Computed values

alpha-WO₃ in P4/ncc, no. 130, ε_[110] = -1.5%, uniaxial by HSE06 -> calculated E_g^dir 2.402 eV, strain energy per atom 2.183 meV atom⁻¹, uniaxial tensile stress (negative in compression) -3.494 GPa [observed: unstrained WO3 (P21/c): smallest direct gap 3.5 eV (direct optical gap, photoelectrochemical)]
orthorhombic Pb₃MgSeTe₃ in Amm2, no. 38 by HSE06 -> calculated E_g^dir 1.185 eV
tetragonal LiZn₂GaS₄ in I-42m, no. 121, at a pressure of 10 GPa by r2SCAN+D4 -> calculated E_g^dir 3.549 eV
tetragonal Li₂O in P4₂/mnm, no. 136, (110)-plane biaxial strain: -2.4% by PBEsol -> calculated E_g^dir 3.336 eV
δ-GaSe in P63mc, -1% uniaxial strain along [11-20] by RS-DDH -> calculated E_g^dir 1.997 eV [observed: GaSe (P63mc): band gap 3.5 eV (film, 1 layer, 77 K, scanning tunnelling spectroscopy)]
rhombohedral BaTiO3 in R3m by GW (G0W0@HSE06) -> calculated E_g^dir 4.601 eV [observed: BaTiO3 (tetragonal, P4mm): smallest direct gap 3.05 eV (single crystal, 298 K, from k^2 extrapolation, optical absorption edge)]
rhombohedral perovskite LaGaO₃ by HSE12s -> calculated E_g^dir 6.015 eV [observed: LaGaO3 (orthorhombic perovskite, Pnma): band gap 4.4 eV]
rhombohedral MgLaLuSiO₆ in R3, no. 146 by HSE06 -> calculated E_g^dir 7.009 eV
rhombohedral Cd₂HgZn₂Se₅ in R3m, no. 160, cell parameters taken from Cd₂HgZn₂S₅ by DD-r2SCANH -> calculated E_g^dir 1.619 eV
rhombohedral Na₂BrI in R-3m, no. 166 by HSE06 -> calculated E_g^dir 4.341 eV
AgGa2AsSe2 in I-4m2 by LC-ωPBE -> calculated E_g^dir 5.483 eV
hexagonal LaInO₃ in P6₃/mmc, no. 194 by HSE06 -> calculated E_g^dir 3.977 eV